Simulation summary

formula & space group & case & functional & remark & result & measured \\
\hline
tin(IV) fluoride & C2/c & at p = 1 GPa & HISS & - & computed VBM–CBM gap 6.70 eV & - \\
V2WMn2 & R-3m & on the lattice of V2WMo2 & DFT (r2SCAN) & doubtful & average nearest-neighbour interatomic distance 2.621 Å; average Mn-site bond length (8 nearest neighbors) 2.686 Å & - \\
K$_2$NiPbO$_4$ & P2/m & alternating spin-up and spin-down (100) planes & DFT (r2SCAN) & - & largest on-site spin moment 1.677 μ_B; energy with respect to the ferromagnetically initialized state -4.32 meV per Ni atom & - \\
AgGaOS & P2$_1$/c & - & DFT (r2SCAN) & - & V/N 18.2 Å3/atom & - \\
Ba$_2$RuZnO$_6$ & Fm$\bar{3}$m & - & hybrid DFT (HSE06) & not the ground state & computed VBM–CBM gap 0.00 eV & - \\
urea phase IV (CH$_4$N$_2$O) & - & at p = 0.5 GPa & r2SCAN+rVV10 & - & V/N 7.7 Å3/atom & - \\
Ta$_{11}$Mo & Immm & - & SOGGA11 & - & V/N 18.3 Å3/atom & - \\
Zn$_2$Ni$_{12}$CuAg & Cmmm & - & SevenNet-0 (machine-learned potential) & - & softest optical mode frequency at q = 0 (negative if unstable) 84.84 cm⁻¹ & - \\
CoNi$_7$B$_4$ & Amm2 & [001] axis strained uniaxially by +2% & SevenNet-0 (machine-learned potential) & - & strain-induced change in total energy 2.735 meV per atom; σ (uniaxial, tension positive) 4.936 GPa & - \\
AgAuCu$_4$ & C2/m & - & DFT (r2SCAN) & - & near-Fermi-level density of states (DOS, window half-width ≈ 0.4 eV) 0.268 states/eV per atom & - \\
C$_4$H$_7$I$_2$NS$_2$ & Cc & - & r2SCAN+D3(BJ) & - & mean electronic dielectric constant ε$_∞$ 3.586; long-wavelength index of refraction (isotropic average) 1.894 & - \\
Cu$_3$AgGa$_2$Al$_2$Te$_8$ & C2 & (001) biaxial strain, ε = -0.8% & DFT (PBEsol) & - & V/N 27.3 Å3/atom & - \\
C18H16N4O2 & P-1 & at 4 GPa & r2SCAN+D3(BJ) & - & V/N 7.5 Å3/atom & C18H16N4O2 (P-1) at ambient pressure: volume 9.82 Å³/atom (293 K, diffraction) \\
Te$_2$O$_3$F$_2$ & P$\bar{1}$ & [100] axis strained uniaxially by +3.6% & HSE06+D3(BJ) & - & computed lowest direct bandgap 4.803 eV; median photon energy hν for optical transitions 8.360 eV & - \\
perovskite-type Mn$_4$C & - & uniaxially strained by +3.6% along [001], zero transverse strain & DFT (PBEsol) & doubtful & near-Fermi-level density of states (DOS, window half-width ≈ 0.2 eV) 0.834 states/eV per atom; largest on-site spin moment 3.266 μ_B; magnetocrystalline anisotropy per atom (positive favours an easy axis over an easy plane) -0.016 meV per atom; MCA energy density (+ easy axis, − easy plane) -0.234 MJ/m³; orbital contribution to the magnetic moment of the most magnetic element 0.021 μ_B; strain-induced change in total energy 19.80 meV per atom & - \\
V$_2$WSi$_6$ & C222 & [001] axis strained uniaxially by -2% & DFT (r2SCAN) & - & near-Fermi-level density of states (DOS, window half-width ≈ 0.2 eV) 0.370 states/eV per atom; σ (uniaxial, tension positive) -9.488 GPa & - \\